Task: estimate the PBEsol result for the Al3As3Ga3PSb2(010) surface (Cm, #8) (12.3 Å film).
Answer: surface energy 0.66 J m⁻²

Q: What does r²SCAN give for the ordered Ba0.5Sr0.5Cl2(11-20) surface (R-3m, #166) (5.0 Å film)?
A: The electron affinity χ is 1.22 eV.

Task: estimate the LDA result for a neutral vacant oxygen site in calcium squarate (CaC4O4) (I41/amd, #141) (36-atom cell, from the pure elements) (remark: doubtful: it includes the strain energy of another functional's geometry).
Answer: E_form 5.04 eV

Q: What does HSE06 give for the BaFMnP(100) surface (P4/nmm, #129) (7.9 Å film)?
A: The D(E) averaged from about 0.2 eV below to about 0.2 eV above E_F is 0.212 states/eV per atom, the degree of spin polarisation around E_F is 21.58 % and the maximum local spin moment is 4.133 μ_B.

Q: What does OFR2 give for L12 Fe3Ge?
A: The D(E) averaged from about 0.4 eV below to about 0.4 eV above E_F is 0.683 states/eV per atom, the degree of spin polarisation around E_F is -18.67 % and the maximum local spin moment is 2.392 μ_B.
Measurements on Fe3Ge (Pm-3m) find an ordered moment of 2.2 μB (for Fe, by magnetisation measurements).

Q: What does HSE06 give for Ca4CoIrRu2Sn8 (Cm, #8) (remark: doubtful: it includes the strain energy of another functional's geometry)?
A: The enthalpy of formation is -0.44 eV per atom.

Task: estimate the rVV10 result for Sb substituting for Pd in BaPdCl4 (Pbcn) (1 in 4) (remark: doubtful: it includes the strain energy of another functional's geometry).
Answer: energy of substitution -0.30 eV

Q: What does PBEsol give for the Ni2PtRu3(100) surface (Pmma, #51) (3.7 Å film)?
A: The work function φ is 5.17 eV.

Q: What does HSE06 give for the Bi2Ca6Pd(10-10) surface (P-62m, #189) (14.5 Å film)?
A: The work function φ is 2.87 eV.

Q: What does vdW-DF2 give for a substitutional carbon impurity at the nitrogen site (site 1 of 2) in Hf2N2Zr (R3m, #160) (1 in 14) (remark: doubtful: it includes the strain energy of another functional's geometry)?
A: The energy of substitution is 1.27 eV.

Q: What does PBEsol give for B substituting for C (next to 1 Nb and 5 Ti) in Ti3Nb2C4 (C2/m) (1 in 12)?
A: The energy of substitution is 1.01 eV.

Q: What does r²SCAN give for the (001) surface of AuO (C2/c) (7.7 Å film)?
A: The ⟨d_NN⟩ is 1.985 Å, the separation of the film's two opposite outermost atomic planes is 6.433 Å and the minimum interatomic distance is 1.957 Å.